Computed values

Formula, Space group, Case, Theory, Remark, Result, experimental value
TlCdSbBr6, P312, "neutral interstitial H atom, 27-atom supercell", PBEsol, doubtful, calculated widest gap near the Fermi level 1.498 eV, -
Y2Sc3AlN6, C2, "neutral vacant N site (site 1 of 3), 48-atom supercell", LDA, -, calculated widest gap near the Fermi level 0.517 eV; calculated gap between filled and empty levels 0.000 eV, -
VB2F8, C2/m, "neutral vacant F site (site 1 of 3), 33-atom supercell", HSE06+D3(BJ), -, calculated widest gap near the Fermi level 3.488 eV; calculated gap between filled and empty levels 3.488 eV; net spin moment of the cell 10 μB; largest spin moment on one atom 2.586 μB, -
ScVO4, Cmcm, -, AM05, -, calculated widest gap near the Fermi level 3.074 eV; calculated gap between filled and empty levels 3.074 eV, "ScVO4 (I41/amd): optical gap = 3.49 eV (77 K, lowest band of the luminescence excitation spectrum)"
NiV2O6, Amm2, "W substitutional on vanadium (7-fold site), substitution level 1/8", CAM-B3LYP, doubtful, calculated widest gap near the Fermi level 4.593 eV; calculated gap between filled and empty levels 4.593 eV; net spin moment of the cell 7 μB; largest spin moment on one atom 1.718 μB, -
La2Se2HF, P-6m2, -, PBEsol, -, calculated widest gap near the Fermi level 1.630 eV; calculated gap between filled and empty levels 1.630 eV, -
zircon LuVO4, -, "H substitutional on O, substitution level 1/24", HSE06, -, calculated widest gap near the Fermi level 2.283 eV; calculated gap between filled and empty levels 2.283 eV; net spin moment of the cell 1 μB; largest spin moment on one atom 0.721 μB, undoped LuVO4 (I41/amd): band gap = 3.8 eV (single crystal)
quartz (SiO2), P3_221, -, HSE06, -, calculated widest gap near the Fermi level 7.693 eV; calculated gap between filled and empty levels 7.693 eV, "band gap = 8.9 eV (hexagonal, direct)"
ScBi4SbTe9, Cm, "Pb substituting for Bi (site 3 of 4), 1 in 12", vdW-DF-cx, -, calculated widest gap near the Fermi level 0.662 eV; calculated gap between filled and empty levels 0.000 eV, -
Rb4CdCl6, R-3c, -, MN15, -, calculated widest gap near the Fermi level 6.487 eV; calculated gap between filled and empty levels 6.487 eV, -
ordered Sr0.8Ca0.2S, I4/mmm, -, HSE06, -, calculated widest gap near the Fermi level 3.437 eV; calculated gap between filled and empty levels 3.437 eV, -
K2ZnPo2, Ibam, "neutral Zn vacancy, 30-atom cell", HSE06, doubtful, calculated widest gap near the Fermi level 1.035 eV, -
Mg2ZnN2, C2/m, -, r2SCAN0, -, calculated widest gap near the Fermi level 2.643 eV; calculated gap between filled and empty levels 2.643 eV, -
ilmenite-type CaSnO3, -, -, SCAN, -, calculated widest gap near the Fermi level 3.700 eV; calculated gap between filled and empty levels 3.700 eV, "band gap = 4.4 eV (powder, optical absorption)"
N-phase NaNbO3, -, "neutral vacant O site, 40-atom supercell", HSE12, "doubtful: the cells may differ in a second way, such as a distortion that only some of them made, so their differences needn't come from the stated change", calculated widest gap near the Fermi level 2.688 eV, undoped NaNbO3 (Pbcm): band gap = 3.26 eV
GeSb4Se7, P-3m1, "I substituting for Se (site 1 of 4), 1 in 21", r²SCAN, -, calculated widest gap near the Fermi level 0.235 eV; calculated gap between filled and empty levels 0.000 eV, -
Mg16PSe15, Imm2, -, revPBE0, doubtful, calculated widest gap near the Fermi level 2.336 eV, -
SnSSe, I212121, "As substituting for Se, 25% As", LAK, -, calculated widest gap near the Fermi level 1.418 eV; calculated gap between filled and empty levels 1.418 eV, "SnSSe (alloy, P-3m1): band gap = 1.59 eV (nanostructure, diffuse reflectance)"
In4GaAl2N7, Cm, "neutral vacant In site (site 4 of 4), 28-atom supercell", HSE06, -, calculated widest gap near the Fermi level 1.079 eV; calculated gap between filled and empty levels 1.079 eV; net spin moment of the cell 3 μB; largest spin moment on one atom 0.715 μB, -
MgCdZn4S6, P3m1, "neutral Mg-on-Zn antisite (site 3 of 4), 36-atom cell", PBEsol, -, calculated widest gap near the Fermi level 1.722 eV; calculated gap between filled and empty levels 1.722 eV, -
Cd2Zn4SeTe5, P3m1, -, SCAN0, -, calculated widest gap near the Fermi level 2.057 eV; calculated gap between filled and empty levels 2.057 eV, -
B5P2AsSb2, R3m, "Bi substitutional on Sb (site 2 of 2), substitution level 1/6", HSE06, -, calculated widest gap near the Fermi level 0.919 eV; calculated gap between filled and empty levels 0.919 eV, -
Mg2InSbN4, Pmn2_1, "Na substitutional on Mg, substitution level 1/16", HISS, doubtful, calculated widest gap near the Fermi level 2.163 eV, -
Sr5O4, I4/m, "Ba substituting for Sr (5-fold site), 1 in 20", AM05, -, calculated widest gap near the Fermi level 1.584 eV; calculated gap between filled and empty levels 0.000 eV, -